First-principles data

Task: estimate the HSE06@PBE result for CLi (space group Immm) (+2% biaxial strain in the (010) plane).
Answer: theoretical direct gap E_g,dir 4.660 eV

Task: estimate the PBE result for a free-standing 2D crystal of NbSe8Ta3.
Answer: theoretical electronic band gap 0.0 eV

When GaN (P63mc) is measured, the transverse speed of sound is 4.44 km/s (from the single-crystal elastic constants). When GaN (wurtzite, P63mc) is measured, the Debye temperature is 600 K.
Q: What does PBE give for rock-salt GaN (space group Fm-3m)?
A: The shear sound speed (polycrystalline) is 4.432 km/s and the Debye temperature derived from elastic moduli is 684.4 K.

Q: What does PBEsol give for AlGa2InO6 (space group Cm)?
A: The volume is 11 Å³/atom.

Q: What does PBE+D3(BJ) give for MoS4W (space group P-6m2)?
A: The frequency of the lowest Γ-point optical mode (negative values denote imaginary frequencies) is 33.83 1/cm, the average electronic part of the relative permittivity is 12.17 and the zero-frequency electronic refractive index (directional average) is 3.489.

Task: estimate the vdW-DF-cx result for Hf3S4Se2 (space group P-3m1) (P-3m1 order with 17% unlike pairs) (remark: doubtful: it includes the strain energy of another functional's geometry).
Answer: heat of formation -1.6 eV per atom

Task: estimate the PBE result for C8Si7Zr (space group P3m1) (on the lattice of GeSi7C8).
Answer: average nearest-neighbor distance ⟨d_NN⟩ 1.881 Å and ⟨d⟩ from the Zr site to its 4 NNs 2.098 Å

Task: estimate the r²SCAN result for NaO3P (space group R-3c) (+3% biaxial strain in the (0001) plane).
Answer: strain along the (0001) plane normal -2.133 %

Task: estimate the r2SCAN+D3(BJ) result for MgCdTe2 (space group R3m).
Answer: heat of formation -0.8 eV per atom

Task: estimate the PET-OMat-S (machine-learned potential) result for B8FeMn (space group P2/m).
Answer: bulk elastic modulus 256 GPa

Task: estimate the PBEsol result for GeSiC2 (space group P3m1).
Answer: theoretical electronic band gap 1.2 eV

Experiment gives GaP (F-43m) a volume of 20.24 Å³/atom (diffraction).
Task: estimate the GFN1-xTB (tight binding) result for 2H-GaP.
Answer: volume 23 Å³/atom

Q: What does PBEsol give for Cr2CuGaSe6 (space group R3)?
A: The volume is 19 Å³/atom.

Task: estimate the PBE result for a free-standing 2D crystal of NbTe2.
Answer: work function φ 4.9 eV

Task: estimate the PET-OMat-S (machine-learned potential) result for GaAlAsSb (space group R3m).
Answer: C44 28.01 GPa, isotropic Poisson ratio (VRH) 0.253, Vickers hardness predicted by an empirical model 4.904 GPa, aggregate compressional wave velocity V_P 4.641 km/s, shear sound speed (polycrystalline) 2.668 km/s and Debye temperature derived from elastic moduli 295.2 K

Q: What does PBE give for Ce2SnPbO6 (space group R3) (+2% biaxial strain in the (0001) plane)?
A: The theoretical electronic band gap is 1.5 eV.

Task: estimate the SevenNet-l3i5 (machine-learned potential) result for HfO8Si3 (space group C2/m) (+2.25% shear strain between [010] and [100]).
Answer: E_strain 2.367 meV per atom and stress in shear 3.710 GPa

When CaTe (Fm-3m) is measured, the volume is 31.93 Å³/atom (diffraction).
Q: What does PET-OMat-S (machine-learned potential) give for NaCl-type CaTe?
A: The volume is 33 Å³/atom.

Q: What does PBEsol give for CoCuNi (space group P3m1) (-3% uniaxial strain along [1-100], other dimensions held)?
A: The electronic density of states near the Fermi level (within about 0.2 eV) is 1.073 states/eV per atom, the mean magnitude of the group velocity on the Fermi surface is 3.040 10⁵ m/s, the spin polarization near E_F is -67.25 % and the maximum site-projected spin moment is 1.594 Bohr magnetons.

Experimentally, unstrained H2Lu (Fm-3m) has a volume of 10.62 Å³/atom (diffraction).
Q: What does r²SCAN give for fluorite-type H2Lu (-0.75% biaxial strain in the (110) plane)?
A: The volume is 10 Å³/atom.

Task: estimate the r²SCAN result for Cu2F7LiMn (space group P-1).
Answer: net magnetization 0.0 μB/atom

Q: What does PBE give for α-B3BiO6 (+2.25% biaxial strain in the (100) plane, other dimensions held) (remark: doubtful)?
A: The harmonic average of the effective mass of holes over crystal directions is 1.675 mₑ.

Task: estimate the r²SCAN result for Cl6CsPtRb (space group F-43m) (at 8 GPa).
Answer: electron effective mass 0.51 mₑ

When B2Sc (P6/mmm) is measured, the volume is 10.08 Å³/atom (diffraction).
Task: estimate the CHGNet 0.3.0 (machine-learned potential) result for AlB2-type B2Sc (space group P6/mmm).
Answer: volume 10 Å³/atom